First-principles data

## sinoite (Si$_{2}$N$_{2}$O)
MS1 results
mean atomic volume: 12 Å³ per atom
experiment: volume 11.81 Å³/atom (diffraction)

## Cu$_{3}$Sn in P6$_{3}$/mmc
r2SCAN+rVV10 results
mean atomic volume: 14 Å³ per atom
experiment: Cu3Sn (Cmcm): volume 14.29 Å³/atom (293 K, diffraction)

## MgO in R3m
HSEsol results
mean atomic volume: 12 Å³ per atom
experiment: MgO (Fm-3m): volume 9.35 Å³/atom (300 K, diffraction)

## Ca$_{3}$SnPb$_{2}$Te$_{6}$ in C2/m
DFT-r2SCAN results
mean atomic volume: 33 Å³ per atom

## ZrAuAl$_{2}$ in P4/mmm
optB88-vdW results
mean atomic volume: 18 Å³ per atom

## CdAlSbSe in R3m, -1.2% biaxial strain in the (0001) plane
DFT-r2SCAN results
mean atomic volume: 29 Å³ per atom

## HfMo$_{5}$Ga$_{2}$ in P$\bar{4}$m2
HSE12s results
mean atomic volume: 16 Å³ per atom

## Sr$_{2}$CaO$_{3}$ in P$\bar{3}$m1, -1% biaxial strain parallel to (0001)
DFT-PBEsol results
mean atomic volume: 16 Å³ per atom

## CsC$_{8}$ in P6/mmm
r2SCAN+rVV10 results
mean atomic volume: 14 Å³ per atom

## ZrAgCu in I4mm
BEEF-vdW results
mean atomic volume: 18 Å³ per atom

## Pb$_{2}$Zn$_{3}$STe$_{4}$ in R3m
HISS results
mean atomic volume: 32 Å³ per atom

## AuCu2SbS4 in I-42m, -2% uniaxial strain along [001]
DFT-r2SCAN results
mean atomic volume: 21 Å³ per atom

## Ca$_{2}$YGa$_{3}$ in P4/mmm
DFT-r2SCAN results
mean atomic volume: 24 Å³ per atom

## Ti$_{2}$CoAl$_{3}$ in R$\bar{3}$m, under 2 GPa
SevenNet-l3i5 (machine-learned potential) results
mean atomic volume: 15 Å³ per atom

## chalcopyrite ZnSiN$_{2}$, -1% biaxial strain parallel to (110)
DFT-HSE06 results
mean atomic volume: 10 Å³ per atom

## Li2ClBr in R-3m
DFT-PBEsol results
mean atomic volume: 18 Å³ per atom